First-principles data

TiWSi (Pnma) was studied in HISS, where its volume equals 14.9 Å³ per atom.
Within HSE, Mg4HgTe5 (R3m) is found to have a volume of 34.1 Å³ per atom.
Within r2SCAN+D3(BJ)-ATM, AgCuCdSnSeS<sub>3</sub> (P1, No. 1) (+3% biaxial strain parallel to (010)) is found to have a volume of 23.7 Å³ per atom.
Sb<sub>2</sub>Te<sub>5</sub> (Fdd2, No. 43) was studied in r²SCAN, where its volume equals 45.1 Å³ per atom.
TiSn3S5Se3 (R3m) was studied in HSE, where its volume equals 24.1 Å³ per atom.
CrIr<sub>5</sub> (Cmmm, No. 65) was studied in HSE, where its volume equals 13.9 Å³ per atom.
Within r²SCAN, rutile germania is found to have a volume of 9.3 Å³ per atom. Measurements on GeO2 (P42/mnm) find a volume of 9.20 Å³/atom (diffraction).
CaSr3S4 (P4/mmm) (+1.5% biaxial strain in the (100) plane) was studied in r²SCAN, where its volume equals 27.1 Å³ per atom.